| formula | symmetry | system | observed | theory | result |
|---|---|---|---|---|---|
| cubic AuN2SiTm6 | Fm-3m, cubic | - | - | DFT (r2SCAN) | volume 19.6 A^3/atom |
| La2MgCo | Pnma | - | - | DFT (r2SCAN) | ΔHf 0.04 eV per atom |
| tetragonal Al8CuFe4 | I4/mmm, tetragonal | double counting: fixed, kelvin: 600 | - | PBEsol+DMFT at 600 K with a fixed double counting, paramagnetic | DMFT spectral gap in the paramagnetic state 0.0 eV; m*/m_band (DMFT) 1.3; DMFT Sommerfeld coefficient per mole of formula units 7.5 mJ/(mol K²); maximum single-axis long-lived local moment of the paramagnetic phase from DMFT 0.1 Bohr magnetons; highest DMFT-calculated instantaneous local moment along the quantization axis 1.60 Bohr magnetons |
| orthorhombic ruthenium tribromide | Pmmn, orthorhombic | - | - | r2SCAN+rVV10 | calculated energy band gap 0.14 eV |
| orthorhombic MnO3Zn | Pnma, orthorhombic | - | - | DFT (PBE) | volume 9.4 A^3/atom |
| tetragonal F6MnNaTi | P42nm, tetragonal | - | - | DFT (r2SCAN) | net magnetic moment μ 0.00 μB/atom |
| orthorhombic BaH2OS | Pnma, orthorhombic | - | - | r2SCAN+rVV10 | D_calc 3.79 g/cm3; E_compound − E_competing phases 59 meV/atom; cohesive energy (E_coh) 4.14 eV per atom |
| Sr2CuF6 | Cmce | - | volume 14.88 Å³/atom (diffraction) | DFT (PBE) | volume 15.6 A^3/atom |
| FrCaI3 | Cmcm | - | - | r2SCAN+rVV10 | D_calc 4.87 g/cm3; E_compound − E_competing phases 7 meV/atom |
| cubic perovskite CaCoH3 | - | transition: Néel | - | r2SCAN linear response, Monte Carlo | Néel point calculated by the linear-response method 470 K |
| orthorhombic BHfOs2 | Pnma, orthorhombic | - | - | DFT (r2SCAN) | volume 13.3 A^3/atom |
| hexagonal Sn4Ti5 | P63/mcm, hexagonal | - | - | DFT (r2SCAN) | ΔHf -0.38 eV per atom |
| trigonal Ba2IrSe6Ta | P-3m1, trigonal | - | - | HSEsol | ΔHf -1.36 eV per atom |
| tetragonal Fe2PbSe4 | I422, tetragonal | transition: Néel | - | r2SCAN linear response, mean field | mean-field Néel temperature T_N from linear-response theory 1706 K |
| tetragonal Cl3OOs | P42/mnm, tetragonal | - | - | r2SCAN+rVV10 | calculated min. direct gap 0.34 eV |
| ScZr3N5 | Cm | - | - | DFT (r2SCAN) | E_compound − E_competing phases 58 meV/atom |
| cubic AgSeTl | P213, cubic | - | AgSeTl (phase not stated): formation enthalpy -74.3 kJ/mol (298 K, EMF) | r2SCAN+rVV10 | ΔHf -0.24 eV per atom |
| Bi2Te | P-3m1 | - | - | r2SCAN+rVV10 | ΔHf -0.15 eV per atom |
| Na4Ag3Cl7 | R-3m | - | - | a fit to the RPA's screening (on r2SCAN's bands) | range-separation parameter μ 1.29 Å⁻¹ |
| trigonal B3Li2N3Se | P321, trigonal | - | - | DFT (r2SCAN) | ΔHf -1.32 eV per atom |
| tetragonal BI4Tl | I41/amd, tetragonal | - | - | hybrid DFT (HSE06) | calculated min. direct gap 3.40 eV |
| orthorhombic MgP2Sr2 | Ibam, orthorhombic | - | - | LAK | D_calc 3.25 g/cm3 |
| hexagonal Ga2Hf3NiTa3 | P-62m, hexagonal | - | - | DFT (r2SCAN) | bulk modulus B0 160 GPa |
| BaSc2OF6 | Cmmm | - | - | DFT (r2SCAN) | D_calc 4.16 g/cm3; cohesive energy (E_coh) 5.94 eV per atom |
| tetragonal BaCoHg2O5 | I4/mcm, tetragonal | - | - | DFT (r2SCAN) | ΔHf -1.08 eV per atom |
| tetragonal AlNaS2 | I4/mcm, tetragonal | - | - | r2SCAN+rVV10 | ΔHf -1.39 eV per atom |
| orthorhombic Cs2FFeO2 | C2221, orthorhombic | - | - | DFT (PBE) | net magnetic moment μ 0.00 μB/atom |
| rhombohedral Au3CsPSb | R3m, rhombohedral | - | - | hybrid DFT (HSE06) | net magnetic moment μ 0.00 μB/atom |
| monoclinic LaMnN3Si | Cm, monoclinic | - | - | hybrid DFT (HSE06) | calculated energy band gap 2.40 eV |
| NaGe2N3 | Cm | - | - | DFT (r2SCAN) | D_calc 4.77 g/cm3; E_compound − E_competing phases 31 meV/atom; cohesive energy (E_coh) 4.18 eV per atom |
| monoclinic La2MnO6V | P21/c, monoclinic | - | - | r2SCAN+U | calculated energy band gap 0.98 eV |
| rhombohedral AsClO3Pb2 | R3, rhombohedral | - | - | HSE06+D3 | net magnetic moment μ 0.00 μB/atom |